Compound  Space group  System  experiment  Method  Remark  Cell volume per atom [Å^3/atom]
PbSi5C2  Amm2, no. 38  -  -  GFN1-xTB (tight binding)  -  17.1
Al4P3As  I-42m  +2.4% uniaxial strain along [001]  -  PET-OMat-S (machine-learned potential)  -  21.7
antiperovskite SnCa3O  Pm-3m, no. 221  -  volume = 22.59 Å³/atom (diffraction)  MACE-MPA-0 (machine-learned potential)  -  23.1
ZnAg3  Pm-3m, no. 221  -  -  optB88-vdW  -  16.9
Y3NiCu2Al3  P-62m  -  -  PBEsol  -  18.3
ordered HgS0.25Te0.75  R3m, no. 160  -  -  HSE06  -  32.9
ZnCo2Zr2  C2/m, no. 12  -  -  PET-OMat-S (machine-learned potential)  -  15.9
SnTi2  P6_3/mmc, no. 194  -  volume = 17.81 Å³/atom (diffraction)  WC  -  17.9
Sc2Mn2CoNi3  Fmmm  -  -  PBEsol  doubtful: it relaxed to a cell whose proportions differ from the given one's by over 8%  13.1
Y2SiSe  R-3m, no. 166  -  -  PBEsol  -  23.7
ordered ZnS0.2Se0.8  R3m, no. 160  biaxial ε_∥ = -1.2%, (11-20) plane  -  r2SCAN  -  21.8
CaMg5Se6  C2/m  at 2 GPa  -  PET-MAD-S 1.6 (machine-learned potential)  -  20.8
BiSbSe2Te  P21/m  at 1 GPa  -  HSE06+D3(BJ)  -  27.4
Al2Ca6O  C2/m, no. 12  -  -  PBEsol  -  25.9
Pb3Sn2SeTe4  I4mm  -1.2% uniaxial strain along [100]  -  PET-OMAD-S (machine-learned potential)  -  31.4
Mg2SeTe  R-3m  -  -  LDA  -  22.3
TiWC  P31m  -  -  PBEsol  -  12.3
ordered Cd0.75Zn0.25Se0.75Te0.25  Cm, no. 8  [100] axis strained uniaxially by -0.75%  -  r2SCAN  -  28.7
ordered Ge0.5Si0.5O2  Cmmm, no. 65  biaxial ε_∥ = -3%, (001) plane  -  r2SCAN  -  8.2
Au2YAs2  P-3m1, no. 164  -  -  AM05  -  20.9
α-Sn  Fd-3m, no. 227  [001] axis strained uniaxially by -0.8%  unstrained Sn (Fd-3m): volume = 34.19 Å³/atom (diffraction)  GFN1-xTB (tight binding)  -  34.4
ordered Mg0.2Hg0.8S0.6Te0.4  R3m, no. 160  -  -  PBEsol  -  28.5
Hf3STe3Se2  P1, no. 1  -  -  r2SCAN+D3(BJ)  -  28.1
Cd6Se3Te2S  P31m, no. 157  -  -  PBEsol  -  29.4
CaClI  P3m1, no. 156  -  -  r2SCAN+rVV10  -  33.4
chalcopyrite CdSiAs2  -  biaxial ε_∥ = +1%, (100) plane  -  HISS  -  23.8
AlGa4As3N2  C2, no. 5  -  -  PBEsol  -  17.1
ordered Ga0.8Al0.2Sb  Imm2, no. 44  -  -  r2SCAN  -  29.0
InTi2Hf3  Cmmm, no. 65  under 3 GPa  -  MS-PBEl  -  19.6
bromellite (BeO)  -  -  volume = 6.90 Å³/atom (diffraction)  MS-B86bl  -  7.0
Ti2MoNi  Cmmm  -  -  PET-OMat-S (machine-learned potential)  -  14.7
TiSi3C4  Pmm2, no. 25  -  -  r2SCAN+D3(BJ)-ATM  -  10.9